DFT results

compound  symmetry  system  expt.  theory  remark  result
Ti$_3$Be  Immm  -  -  PBE  -  volume 15.1 Å³ per atom
TaMoC2  P-6m2  -  -  PBEsol  -  bulk modulus 337 GPa
anti-CdI2-type Ta$_2$C  -  neutral Ta self-interstitial, 27-atom simulation cell, C-rich chemical potentials  -  PET-OMat-S (machine-learned potential)  -  formation energy 10.23 eV
TbAl$_4$  Imma  neutral Al vacancy (6-fold site), periodic cell with 30 atoms  -  PBEsol  -  net spin moment of the cell 35.13 μB; largest spin moment on one atom 5.928 μB
InAuS$_3$  Cc  -  -  PBE  -  electron effective mass 0.82 electron masses
VMo$_3$Co$_4$Si$_4$  P$\bar{4}$3m  -  -  PET-OMat-S (machine-learned potential)  -  formation energy -0.30 eV per atom
delta-WN (11$\bar{2}$0)  P$\bar{6}$m2  slab thickness = 8.5 Å  WN (phase not stated): work function 5 eV  PBEsol  -  work function 4.56 eV
La$_2$Sb  I4/mmm  -  volume 32.32 Å³/atom (diffraction)  PBE  -  volume 32.9 Å³ per atom
L10 MnGa (110)  -  slab thickness = 7.5 Å  -  PW91  -  density of states within about 0.2 eV of the Fermi level 0.648 states/eV per atom; spin polarisation near the Fermi level 13.13 %; largest spin moment on one atom 2.675 μB
thenardite (Na$_2$SO$_4$)  -  (010) facet, slab thickness = 9.8 Å  -  rSCAN  -  calculated smallest direct gap 5.173 eV
Bi$_2$Sb$_2$TeSe$_5$  -  2D form  -  r²SCAN  doubtful  electron affinity 4.87 eV
ferroelectric LiNbO$_3$ (11$\bar{2}$0)  R3c  slab thickness = 7.8 Å  bulk LiNbO3 (R3c): band gap 4.0 eV (approximate)  HSE06@PBE  -  calculated band gap 4.92 eV
Sb$_2$NbVO$_{10}$  Pm  -  -  PET-MAD-S 1.6 (machine-learned potential)  -  highest zone-centre vibration of the computed cell 952.1 cm⁻¹
3R-MoS$_2$  -  2D form, 3-layer  MoS2 (P63/mmc): electron affinity 4 eV  PBE+D3(BJ)  doubtful  electron affinity 4.16 eV
VSi$_2$  -  film with its surfaces parallel to the (0001) planes, thickness ≈ 8 Å, W substituted for the outermost V  -  revPBE  -  work function 4.26 eV
Al$_2$B$_3$P$_5$ (010)  Cm  slab thickness = 5.1 Å  -  HSE06@PBE  -  calculated band gap 0.74 eV